First-principles data

| crystal | symmetry | case | method | remark | result | experiment |
|---|---|---|---|---|---|---|
| InGaAlAs3 | P3m1 | (11-20) face, 8.3 Å slab | LDA | - | IP 5.20 eV | - |
| CdCrSe2 | R3m | (11-20) surface, 4.2 Å film | WC | - | E_vac − E_CBM 4.11 eV | - |
| RuTi | Pm-3m | (110) face, 6.4 Å slab | LDA | - | nearest-neighbor distance averaged over all atoms 2.568 Å; slab thickness between the outermost nuclei 4.256 Å; shortest interatomic distance 2.525 Å | - |
| BiSbTe3 | Cm | two-dimensional structure, 2 monolayers | HSE06@PBE | - | E_vac − E_CBM 4.15 eV | - |
| AlB2-type TiB2 | - | (11-20) face, 6.0 Å slab | PBE | - | mean density of states in a window of roughly ±0.2 eV centred on EF 0.453 states/eV per atom | - |
| GeSi2 | P-3m1 | neutral Si vacancy (V_Si) (next to 1 Ge and 3 Si), 24-site supercell | PBEsol | doubtful | net μ_spin per cell 0.222 μ_B; maximum spin magnetic moment on a single atom 0.036 μ_B | - |
| MoW3S4Se4 | - | two-dimensional structure | PET-OMat-S+D3(BJ) (machine-learned potential) | doubtful: the cell and its end members may not have kept one structure | mixing enthalpy ΔH_mix with respect to WSSe and MoSSe in the same 2D structure -0.027 meV atom⁻¹ | - |
| rock salt NbC | - | (001) face, 9.0 Å slab | RPBE | doubtful: it includes the strain energy of another functional's geometry | surface energy 1.22 J/m2 | NbC (Fm-3m): mean surface energy = 2.35 J/m² |
| RhPd | P-6m2 | - | revPBE | - | mean density of states in a window of roughly ±0.4 eV centred on EF 1.967 states/eV per atom | - |
| Hf4PtCd | C2/m | (100) face, 11.3 Å slab | LDA | - | mean density of states in a window of roughly ±0.2 eV centred on EF 1.284 states/eV per atom | - |
| MnFeP2Te6 | R3 | sheet, 2 layers | HSEsol | - | theoretical band gap 0.00 eV | - |
| β-SnF2 | P2_12_12_1 | (001) face, 16.5 Å slab | HSE06@PBE | doubtful: the cells may differ in a second way, such as a distortion that only some of them made, so their differences needn't come from the stated change | theoretical min. direct gap 4.937 eV | - |
| L10 NiFe | - | (101) face, 16.5 Å slab | PBE | - | work function Φ 4.87 eV | - |
| Li2RuSb2 | Cmcm | - | LDA | - | wavenumber of the lowest-lying optical phonon at the Brillouin zone centre (negative if imaginary) -46.90 cm^-1 | - |
| MgNi2Ga | Fm-3m | Mn substitutional on Mg (Mn_Mg), 1-in-8 replacement | PBEsol | - | substitutional energy 0.18 eV | - |
| SiO2 | P6_222 | - | SevenNet-l3i5 (machine-learned potential) | - | ΔHf -2.79 eV per atom | SiO2 (P3221): formation enthalpy = -3.146 eV/atom (298.15 K, CODATA key value) |